Computed values

Crystal  Space group  Case  Functional  Remark  Result  measured
T′-phase Pr₂CuO₄  -  +0.8% biaxial strain in the (001) plane  PET-OMat-S (machine-learned potential)  -  volume 14.4 Å³/atom  unstrained Pr2CuO4 (I4/mmm): volume 13.69 Å³/atom (diffraction)
Ca2SbTaO6  I4/m  -  r2SCAN  doubtful: it includes the strain energy of another functional's geometry  formation energy -2.63 eV/atom  -
β-CuCl  -  -  PBE  -  lattice constant a 3.830 Å; lattice constant c 6.340 Å; density 4.081 g/cm³; mean distance to the nearest neighbour 2.341 Å; shortest distance from Cu to its first shell of neighbours 2.341 Å; longest distance from Cu to its first shell of neighbours 2.362 Å  a = 3.91, c = 6.42 Å (wurtzite, high-temperature phase); CuCl (cubic, F-43m): density 4.14 g/cm³ (298 K)
vanadium nickel silicide VNiSi  F4̄3m  -  SevenNet-l3i5 (machine-learned potential)  -  lowest optical phonon at the zone centre (negative if imaginary) 283.0 cm⁻¹  -
rock salt NiO  -  -  r2SCAN  doubtful  volume 8.7 Å³/atom  volume 9.08 Å³/atom (diffraction)
scandium aluminum nitride ScAlN₂  Cm  -  LDA  -  calculated band gap 0.67 eV  -
wurtzite GaSb  -  -  PET-OMAD-S (machine-learned potential)  -  elastic constant C44 22.66 GPa  -
alpha-quartz SiO₂  -  -  non-SCC DFTB (tight binding)  -  volume 12.3 Å³/atom  volume 12.56 Å³/atom (diffraction)
InGaPAs  R3m  +0.75% biaxial strain in the (0001) plane  PET-MAD-S 1.6 (machine-learned potential)  -  volume 24.5 Å³/atom  -
Hf3Zr2N5  R-3m  -  vdW-DF-C09  -  volume 11.7 Å³/atom  -
SrSnO3  Cmmm  on the lattice of SrTiO3  PBE  -  mean electron effective mass 0.26 m_e  -
Hf-Mo-Ti compound HfMoTi  Pnma  at 10 GPa  r²SCAN+D3(BJ)  -  volume 16.7 Å³/atom  -
Na₃Ag₃O₂I₂  P4̄m2  +2% biaxial strain in the (001) plane, other dimensions held  MACE-MPA-0 (machine-learned potential)  -  energy relative to the unstrained cell 4.622 meV/atom; mean in-plane stress, positive in tension 1.696 GPa  -
2H-CdI₂  -  -  PBE+D3  -  volume 36.1 Å³/atom  CdI2 (P3m1): volume 35.47 Å³/atom (diffraction)
zirconium tantalum niobium nitride ZrTaNb₄N₆  C2/m  at 2.5 GPa  PBEsol  -  density of states within about 0.4 eV of the Fermi level 0.322 states/eV per atom  -
indium aluminum oxide In₃AlO₆  Cm  -  PBE  -  density 6.091 g/cm³; mean distance to the nearest neighbour 2.010 Å; lattice constant a 12.24 Å; lattice constant b 3.253 Å; lattice constant c 6.628 Å; β of the conventional cell 105.1 °  -
silver tantalum niobium oxide Ag₂TaNbO₆  R3  -  PBE0@PBE  -  calculated band gap 4.71 eV  -
B6N5Sb  R32  -  rev-vdW-DF2  -  volume 11.5 Å³/atom  -
MnFe7  P2/m  +2% biaxial strain in the (001) plane  PBE  -  net magnetic moment 2.05 μB/atom  -
Nb-Al-Ni compound Nb₂AlNi  Pmm2  at 8 GPa  PBEsol  -  density of states at the Fermi level 0.951 states/eV per atom; mean Fermi velocity 2.603 10⁵ m/s  -
Sn₄Ge₃C  P4̄3m  +1.2% uniaxial strain along [111]  PBEsol  -  lattice constant a 5.851 Å; density 5.843 g/cm³; mean distance to the nearest neighbour 2.414 Å; shortest distance from Sn to its first shell of neighbours 2.288 Å; longest distance from Sn to its first shell of neighbours 2.298 Å; mean transverse strain -0.281 %  -
W₂TeO₉  Cmmm  -  HSE06@PBE  -  calculated smallest direct gap 3.072 eV  -
Ta-Ti-Ir compound TaTiIr₂  P4/mmm  -  optB88-vdW  -  density of states within about 0.2 eV of the Fermi level 0.628 states/eV per atom  -
In₂GaPAs₂  Immm  at 2 GPa  PBEsol  -  lattice constant a 3.821 Å; lattice constant b 5.472 Å; lattice constant c 11.52 Å; density 6.619 g/cm³; mean distance to the nearest neighbour 2.647 Å  -
CdZn3S2Se2  R3m  +2.4% biaxial strain in the (11-20) plane, other dimensions held  PBEsol  without LO-TO splitting  highest zone-center phonon frequency 308 cm-1  -
LiBGeO₄  I4̄  -  PBE  -  volume 10.3 Å³/atom  volume 9.99 Å³/atom (diffraction)
SnGeSe₂  -  2D sheet  PBEsol  doubtful: the k-points may have missed a band edge, or a crossing of bands  calculated band gap 1.01 eV  -
SbBN₂  P3m1  -  PBE  -  density of states within about 0.2 eV of the Fermi level 0.267 states/eV per atom; mean Fermi velocity 3.735 10⁵ m/s  -
calcium cadmium sulfide CaCd₂S₃  Cmmm  -  r2SCAN  -  density of states within about 0.2 eV of the Fermi level 0.126 states/eV per atom  -
HfTaCSi  R3m  -  SevenNet-l3i5 (machine-learned potential)  without LO-TO splitting  highest zone-center phonon frequency 549 cm-1  -
Mn2PtNi5  Pmmm  -  PBE  -  density of states within about 0.2 eV of the Fermi level 1.032 states/eV per atom; spin polarisation near the Fermi level 11.81 %; largest spin moment on one atom 3.220 μB  -
strontium titanium vanadium oxide Sr₂TiVO₆  P4/mmm  -0.8% biaxial strain in the (100) plane  PBE  -  density of states within about 0.2 eV of the Fermi level 0.246 states/eV per atom; spin polarisation near the Fermi level 69.86 %; largest spin moment on one atom 0.809 μB; energy relative to the unstrained cell 1.907 meV/atom; mean in-plane stress, positive in tension -2.969 GPa  -